When Sn4CGe3 (P-4m2) is calculated with PBEsol (remark: metallic, and in good metals electrons carry most of the heat; the lattice part leaves out scattering by electrons, so may be too high), the lowest optical phonon frequency at Γ (imaginary shown as negative) is 41.43 cm^-1, the mean κ_lat (T = 300 K) is 13.05 W/(m·K), the κ_L perpendicular to c at 300 K is 14.31 W/(m·K), the c-axis lattice thermal conductivity at 300 K is 10.54 W/(m·K) and the lattice thermal conductivity (κ_xx + κ_yy + κ_zz)/3 at 300 K with one isotope per element is 13.92 W/(m·K).
When MgCd4Hg3Te8 (P3m1) is calculated with r2SCAN+D3(BJ), the V/N is 35 Å^3/atom.
We ran HISS+SOC on TiZr2Al (I4/mmm) and found that its computed band gap E_g is 0.0 eV.
We ran HISS on Zr2SSeTe2 (R3m) and found that its computed direct gap E_g,dir is 1.502 eV.
When MgHf2Zr (P4mm) is calculated with HSE06 (remark: doubtful: it includes the strain energy of another functional's geometry), the E_form is 0.0 eV atom⁻¹.
We ran HSE06 on Zr2NTe (P6_3/mmc) and found that its V/N is 17 Å^3/atom.
When Ta3ZrW2 (P4/mmm) (uniaxial strain ∥ [001]: +3%) is calculated with vdW-DF3-opt1 (remark: without LO-TO splitting), the maximum zone-center phonon frequency (no LO-TO splitting) is 181 cm^-1.
When Sc4InGaN6 (P2/m) is calculated with PET-OMat-S (machine-learned potential), the E_form is -1.2 eV atom⁻¹.
We ran PBEsol on CaCuGeH (P4/nmm) and found that its intrinsic resistivity at 300 K is 38 uOhm cm.
We ran HSE06+BSE on CaWO4 (I41/a) (at 12 GPa) and found that its binding energy of the lowest Q = 0 exciton is 1.234 eV, its photon energy of the first optically allowed exciton resonance is 4.742 eV and its refractive index at 589 nm including excitonic effects is 2.107. Experimentally, CaWO4 (scheelite, I41/a) at ambient pressure has a refractive index of 1.93 (single crystal, at 589 nm, mean of the principal indices).
We ran r2SCAN+rVV10 on Sc6TaSbO2 (Fm-3m) and found that its E_form is -1.5 eV atom⁻¹.
We ran r²SCAN on In2AlP2Sb (P-3m1) and found that its average DOS within approximately ±0.2 eV of the Fermi level is 0.344 states/eV per atom.
When KAu2SbSe4 (I-42m) is calculated with PET-OMat-S (machine-learned potential), the lowest optical phonon frequency at Γ (imaginary shown as negative) is -41.78 cm^-1.
When NaZn2AlTe4 (I-42m) is calculated with PET-OMat-S (machine-learned potential), the E_form is -0.5 eV atom⁻¹.
We ran r²SCAN on Mg5CdZn4Sn2 (I4/mmm) ((001)-plane biaxial strain: +0.8%) and found that its length of lattice vector a is 4.461 Å, its c lattice constant is 23.66 Å, its density ρ is 5.170 g/cm³, its nearest-neighbor distance averaged over all atoms is 2.895 Å, its shortest Mg–X distance (X in the first shell) is 2.831 Å and its first-shell Mg bond distance (max.) is 3.242 Å.
We ran PBEsol on hexagonal La2O3 (P-3m1) (-1% uniaxial strain along [1-100]) and found that its V/N is 16 Å^3/atom. As measured, unstrained La2O3 (Ia-3) has a volume of 18.62 Å³/atom (diffraction).